Simulation summary

According to MACE-MPA-0 (machine-learned potential), CaLu₂FeO₆ (R3̄) (remark: without LO-TO splitting) has a top zone-centre optical mode of 530 cm⁻¹.
At the DFT (PBEsol) level, Ba₂ZnSb₂ (Ibam) (-0.5% isotropic strain within the (001) plane) shows a lattice parameter a of 7.098 angstrom, a b lattice parameter of 13.98 angstrom, a lattice constant c of 6.925 angstrom, a calculated density of 5.642 g/cc, an avg. NN distance rNN of 2.977 angstrom and a shortest Zn nearest-neighbour distance of 2.752 angstrom. When Ba2ZnSb2 (Ibam) is measured, a = 7.192, b = 14.133, c = 6.96 Å (200 K, diffraction, on the paper's own axes).
According to DFT (LDA), CoNiAl₂ (P4/mmm) (at 16 gigapascals) (remark: without LO-TO splitting) has a top zone-centre optical mode of 445 cm⁻¹.
According to HSE06@PBE, a two-dimensional structure of Bi₅SbSe₉ has a calculated Eg^dir of 1.438 eV.
According to DFT (PBEsol), In4GaAlP6 (Cm) has a lattice parameter a of 17.70 angstrom, a b lattice parameter of 4.052 angstrom, a lattice constant c of 8.104 angstrom, a calculated density of 4.355 g/cc, an avg. NN distance rNN of 2.459 angstrom and an angle β between the conventional lattice vectors a and c of 103.2 deg.
At the GW (G0W0@PBE) level, ordered AlP₀.₂₅As₀.₇₅ (Pmm2) (+2.25% isotropic strain within the (001) plane) shows a calculated Eg^dir of 1.805 eV.
According to PET-OMat-S (machine-learned potential), Li2BiNbO6 (R-3) (remark: without LO-TO splitting) has a top zone-centre optical mode of 725 cm⁻¹.
According to DFT (PBEsol), Pb6SnTe7 (R-3) (remark: doubtful) has an electron effective mass of 0.12 m_0.